SnSi3O8 (space group Immm); PET-OMat-S (machine-learned potential) (remark: without LO-TO splitting); highest zone-center phonon: 883 cm⁻¹
AgCu2GaO4 (space group I-42m); PBEsol (remark: without LO-TO splitting); highest zone-center phonon: 581 cm⁻¹
Tl2CdGeS4 (space group I-42m, No. 121); PBEsol (remark: without LO-TO splitting); highest zone-center phonon: 370 cm⁻¹
Ni3In2Sn (space group P6/mmm, No. 191); PBEsol (remark: without LO-TO splitting); highest zone-center phonon: 255 cm⁻¹
SrRh2B2N (space group I4/mmm), at 10 GPa; HSE06 (remark: without LO-TO splitting); highest zone-center phonon: 1253 cm⁻¹
SiGe (space group P3m1, No. 156), P = 6 GPa; LDA (remark: without LO-TO splitting); highest zone-center phonon: 442 cm⁻¹; vs experiment: Si0.5Ge0.5 (diamond-type random alloy, Fd-3m): highest zone-centre phonon = 490 cm⁻¹ (film, 300 K, Raman scattering)
hexagonal GST-147 (space group P-3m1, No. 164), -0.75% axial strain in the [11-20] direction; r2SCAN+rVV10 (remark: without LO-TO splitting); highest zone-center phonon: 176 cm⁻¹
MgCd2Zn3Te6 (space group P3m1, No. 156); r2SCAN (remark: without LO-TO splitting); highest zone-center phonon: 279 cm⁻¹
SnPbSi6 (space group P-42m, No. 111); PBEsol (remark: without LO-TO splitting); highest zone-center phonon: 447 cm⁻¹
Mo2Ir (space group P-6m2, No. 187); r2SCAN (remark: without LO-TO splitting); highest zone-center phonon: 263 cm⁻¹
Mg4ZnS3Se2 (space group R3m, No. 160), (0001) biaxial strain, ε = -0.5%; PBEsol (remark: without LO-TO splitting); highest zone-center phonon: 396 cm⁻¹
Ga4SnSb2S (space group I-42m); PET-OMAD-S (machine-learned potential) (remark: without LO-TO splitting); highest zone-center phonon: 245 cm⁻¹
Ni3Si (space group Pm-3m), +4.5% shear strain between [110] and [001]; PBEsol (remark: without LO-TO splitting); highest zone-center phonon: 349 cm⁻¹
Cs2Li2ThO4 (space group C2/m, No. 12); PBEsol (remark: without LO-TO splitting); highest zone-center phonon: 553 cm⁻¹
YGa2AlN4 (space group I-4), on the lattice of ScGa2AlN4; r2SCAN (remark: without LO-TO splitting); highest zone-center phonon: 712 cm⁻¹
AlB4N5 (space group I-4m2, No. 119), P = 10 GPa; r2SCAN (remark: without LO-TO splitting); highest zone-center phonon: 1244 cm⁻¹